LiCa3MgB3N6 (R-3m) / DFT-r2SCAN / a-axis length: 10.02 angstrom / c-axis length: 5.790 angstrom / density ρ: 2.652 g/cc / mean nearest-neighbor separation: 1.720 angstrom / d_min(N–first shell): 1.328 angstrom / longest N bond length in the first coordination shell: 1.328 angstrom
NbTiHfN3 (I4mm), (110)-plane biaxial strain: +3% / DFT-PBEsol / a-axis length: 3.123 angstrom / c-axis length: 13.56 angstrom / density ρ: 9.079 g/cc / mean nearest-neighbor separation: 2.156 angstrom / d_min(Ti–first shell): 2.151 angstrom / longest Ti bond length in the first coordination shell: 2.397 angstrom
GeSiO4 (C2), P = 3 GPa / DFT-PBEsol / a-axis length: 4.713 angstrom / lattice parameter b: 8.759 angstrom / c-axis length: 8.094 angstrom / density ρ: 3.275 g/cc / mean nearest-neighbor separation: 1.645 angstrom / d_min(Si–first shell): 1.605 angstrom
SnGeSi14 (P-42m) / DFT-PBE / a-axis length: 5.557 angstrom / c-axis length: 11.11 angstrom / density ρ: 2.829 g/cc / mean nearest-neighbor separation: 2.392 angstrom
InSc6N7 (Immm) / DFT (LDA) / a-axis length: 3.162 angstrom / lattice parameter b: 4.462 angstrom / c-axis length: 22.06 angstrom / density ρ: 5.149 g/cc / mean nearest-neighbor separation: 2.206 angstrom / d_min(N–first shell): 2.178 angstrom
SnSb2Se2Te2, free-standing 2D crystal / DFT-r2SCAN / a-axis length: 4.187 angstrom / mean nearest-neighbor separation: 2.929 angstrom / height difference Δz between the highest and lowest atoms: 11.15 angstrom / d_min(Sb–first shell): 2.975 angstrom / longest Sb bond length in the first coordination shell: 3.020 angstrom
GaIn4As2Sb3 (R3m), (001)-plane biaxial strain: +1% / DFT-PBE / a-axis length: 4.559 angstrom / c-axis length: 55.08 angstrom / density ρ: 5.245 g/cc / mean nearest-neighbor separation: 2.737 angstrom / d_min(Sb–first shell): 2.707 angstrom / longest Sb bond length in the first coordination shell: 2.868 angstrom
Co5VSc2B2 (P4/mbm) / DFT-PBE / a-axis length: 8.650 angstrom / c-axis length: 3.008 angstrom
rhombohedral Bi (R-3m) / DFT-PBE / a-axis length: 4.583 angstrom / c-axis length: 12.16 angstrom / density ρ: 9.414 g/cc / mean nearest-neighbor separation: 3.108 angstrom / d_min(Bi–first shell): 3.108 angstrom / longest Bi bond length in the first coordination shell: 3.108 angstrom [experimental value: a = 4.546, c = 11.862 Å (hexagonal axes, 298 K, asymmetric X-ray film method), density = 9.8 g/cm³ (A7, 293 K)]
HoKCs2Cl6 (Fm-3m) / DFT-PBEsol / a-axis length: 11.06 angstrom / density ρ: 3.346 g/cc / mean nearest-neighbor separation: 2.892 angstrom [experimental value: a = 11.116 Å (elpasolite (cubic K2NaAlF6 type), powder X-ray diffraction)]
Cd2SSe (P-4m2), (001)-plane biaxial strain: -3.6% / DFT-PBE / a-axis length: 4.123 angstrom / c-axis length: 6.344 angstrom / density ρ: 5.171 g/cc / mean nearest-neighbor separation: 2.580 angstrom / d_min(Cd–first shell): 2.558 angstrom / longest Cd bond length in the first coordination shell: 2.645 angstrom
MgGeSi2O6 (R3) / rev-vdW-DF2 / a-axis length: 4.733 angstrom / c-axis length: 18.05 angstrom / density ρ: 3.545 g/cc / mean nearest-neighbor separation: 1.819 angstrom
TiSi (Cmmm), +1.6% biaxial strain in the (010) plane / DFT-PBEsol / a-axis length: 3.689 angstrom / lattice parameter b: 4.008 angstrom / c-axis length: 3.846 angstrom / density ρ: 4.436 g/cc / mean nearest-neighbor separation: 2.665 angstrom / d_min(Si–first shell): 2.665 angstrom [experimental value: unstrained TiSi (Pnma): density = 4.21 g/cm³ (X-ray)]
Ni8As6BiSb (Fmm2), under uniaxial strain of +3% in the [001] direction / DFT-PBE / a-axis length: 7.375 angstrom / lattice parameter b: 10.15 angstrom / c-axis length: 13.47 angstrom / density ρ: 8.227 g/cc / mean nearest-neighbor separation: 2.464 angstrom / d_min(Sb–first shell): 2.561 angstrom
Sn3Cd4Ni3 (Im-3m) / DFT-PBE / a-axis length: 9.230 angstrom
Pt2Mo-type Ni2V, (100)-plane biaxial strain: -0.5% / DFT-r2SCAN / a-axis length: 2.517 angstrom / lattice parameter b: 3.516 angstrom / c-axis length: 7.505 angstrom / density ρ: 8.417 g/cc / mean nearest-neighbor separation: 2.487 angstrom / d_min(V–first shell): 2.490 angstrom [experimental value: Ni2V (Immm): a = 2.559, b = 3.549, c = 7.641 Å (diffraction, on the paper's own axes)]
PtZrS4 (P2/m) / PBE+D3(BJ) / a-axis length: 5.632 angstrom / lattice parameter b: 3.609 angstrom / c-axis length: 5.834 angstrom / density ρ: 5.813 g/cc / mean nearest-neighbor separation: 2.451 angstrom
AlGa2Sb3 (P3m1) / DFT (LDA) / a-axis length: 4.303 angstrom / c-axis length: 10.53 angstrom / density ρ: 5.229 g/cc / mean nearest-neighbor separation: 2.629 angstrom
Cr3MgBa2O9 (Fmm2) / PBE+U / a-axis length: 7.878 angstrom / lattice parameter b: 23.45 angstrom / c-axis length: 7.699 angstrom
Cd3Ni4Ge3 (P2/m) / DFT-PBEsol / a-axis length: 5.097 angstrom / lattice parameter b: 4.039 angstrom / c-axis length: 7.450 angstrom / density ρ: 8.553 g/cc / mean nearest-neighbor separation: 2.436 angstrom / conventional unit-cell parameter β: 90.10 °
Ni6Co6LaB6 (R-3m) / DFT-PBE / a-axis length: 9.487 angstrom / c-axis length: 7.407 angstrom
InB3N4 (Pmm2), P = 1.5 GPa / rev-vdW-DF2 / a-axis length: 2.666 angstrom / lattice parameter b: 6.031 angstrom / c-axis length: 9.943 angstrom / density ρ: 4.223 g/cc / mean nearest-neighbor separation: 1.507 angstrom / In-site bond length averaged over the 3 nearest neighbours: 2.019 angstrom
SiC (R-3m) / rev-vdW-DF2 / a-axis length: 2.851 angstrom / c-axis length: 39.00 angstrom / density ρ: 2.911 g/cc / mean nearest-neighbor separation: 1.810 angstrom / smallest separation between any silicon atom and another atom: 1.833 angstrom [experimental value: SiC (6H + 15R): density = 3.22 g/cm³ (ceramic, hot-pressed, Archimedes water immersion)]
PdNiSi2 (P4mm), at 3 GPa / DFT-PBEsol / a-axis length: 3.200 angstrom / c-axis length: 4.881 angstrom / density ρ: 7.354 g/cc / mean nearest-neighbor separation: 2.352 angstrom / d_min(Ni–first shell): 2.302 angstrom / longest Ni bond length in the first coordination shell: 2.765 angstrom
Hf4TaC2N3 (R-3m), (0001)-plane biaxial strain: +1.6% / DFT-PBEsol / a-axis length: 3.239 angstrom / c-axis length: 38.46 angstrom / density ρ: 13.70 g/cc / mean nearest-neighbor separation: 2.256 angstrom / d_min(N–first shell): 2.253 angstrom / longest N bond length in the first coordination shell: 2.310 angstrom
SiGe (P3m1), under uniaxial strain of -2% in the [0001] direction / DFT-PBEsol / a-axis length: 3.946 angstrom / c-axis length: 9.425 angstrom / density ρ: 3.948 g/cc / mean nearest-neighbor separation: 2.374 angstrom / d_min(Si–first shell): 2.329 angstrom / longest Si bond length in the first coordination shell: 2.402 angstrom
MgSr (Pm-3m), P = 4 GPa / DFT-PBE / a-axis length: 3.977 angstrom / density ρ: 2.955 g/cc / mean nearest-neighbor separation: 3.444 angstrom / d_min(Sr–first shell): 3.444 angstrom / longest Sr bond length in the first coordination shell: 3.444 angstrom / relative change in volume ΔV/V_0: -14.15 %
GaVBa2O5 (Ima2) / PBE+U / a-axis length: 15.87 angstrom / lattice parameter b: 5.934 angstrom / c-axis length: 5.803 angstrom
YZr2Ni3Al3 (Imm2), +2.4% biaxial strain in the (001) plane / DFT-PBE / a-axis length: 7.302 angstrom / lattice parameter b: 12.38 angstrom / c-axis length: 6.843 angstrom / density ρ: 5.674 g/cc / mean nearest-neighbor separation: 2.604 angstrom / d_min(Ni–first shell): 2.473 angstrom
GaInSeTe (Fmmm), under uniaxial strain of +0.75% in the [010] direction / DFT-PBEsol / a-axis length: 6.506 angstrom / lattice parameter b: 11.42 angstrom / c-axis length: 11.58 angstrom / density ρ: 6.036 g/cc / mean nearest-neighbor separation: 2.699 angstrom / d_min(Ga–first shell): 2.448 angstrom
SiCO4 (P2), +3% biaxial strain in the (001) plane / DFT-PBEsol / a-axis length: 5.100 angstrom / lattice parameter b: 4.509 angstrom / c-axis length: 7.807 angstrom / density ρ: 2.889 g/cc / mean nearest-neighbor separation: 1.446 angstrom / d_min(Si–first shell): 1.609 angstrom
AlGaIn2S6 (Cm) / DFT-PBEsol / a-axis length: 13.03 angstrom / lattice parameter b: 3.657 angstrom / c-axis length: 10.00 angstrom / density ρ: 3.951 g/cc / mean nearest-neighbor separation: 2.390 angstrom / conventional unit-cell parameter β: 113.8 °